First-principles data

Formula, Symmetry, System, measured, Functional, Remark, Result
Zr2As, No. 139, at the lattice parameters of Ti2As, -, DFT-r2SCAN, -, density of electronic states g(E) within roughly 0.2 eV on either side of the Fermi level 0.442 states/eV per atom
CrFe2I6, No. 12, -, -, r2SCAN+rVV10, -, net magnetization 1.30 μB/atom
In2Ga3Sb5, No. 44, -, -, DFT-PBEsol, -, "lowest Γ-point phonon frequency excluding acoustic modes (imaginary reported as negative) 34.36 cm^-1; average κL at room temperature 9.461 W m⁻¹ K⁻¹; isotopically pure lattice thermal conductivity κ_pure at room temperature, averaged over x, y and z 9.529 W m⁻¹ K⁻¹"
LaIn3Cu4O8, No. 166, -, -, PET-OMAD-S (machine-learned potential), -, bulk modulus B0 117 GPa
NiSiO3, No. 148, "-2.25% uniaxial deformation along [0001], cell otherwise fixed", -, DFT-r2SCAN, without LO-TO splitting, highest phonon wavenumber at q = 0 (without LO–TO splitting) 813 cm^-1
Na2PtI6, No. 148, "+3% uniaxial deformation along [11-20], cell otherwise fixed", -, HSEsol, -, theoretical direct band gap 2.003 eV
CsRbSr2P2, P4mm, -, -, vdW-DF3-opt1, -, cell volume per atom 36.4 A^3/atom
In2GeI4, No. 12, -, -, DFT-PBEsol, doubtful, static k value 40.5
CaZnO2, No. 123, -, -, DFT-r2SCAN, without LO-TO splitting, highest phonon wavenumber at q = 0 (without LO–TO splitting) 567 cm^-1
Cd3S2Se, No. 44, -, -, DFT-r2SCAN, -, formation energy from the elements -0.80 eV per atom
Zr5VAu2, No. 115, -, -, PBEsol+DMFT, not the ground state, maximum dynamically screened moment of a d shell in the paramagnetic state 1.681 μ_B; maximum short-time (τ = 0) d-shell moment 2.511 μ_B; quasiparticle mass renormalization 1.955
GaAl3N4, P-43m, -, "GaAl3N4 (alloy, P63mc): band gap = 5.2 eV (film, doped, 295 K, photoluminescence)", evGW0@PBEsol, -, theoretical energy band gap 4.98 eV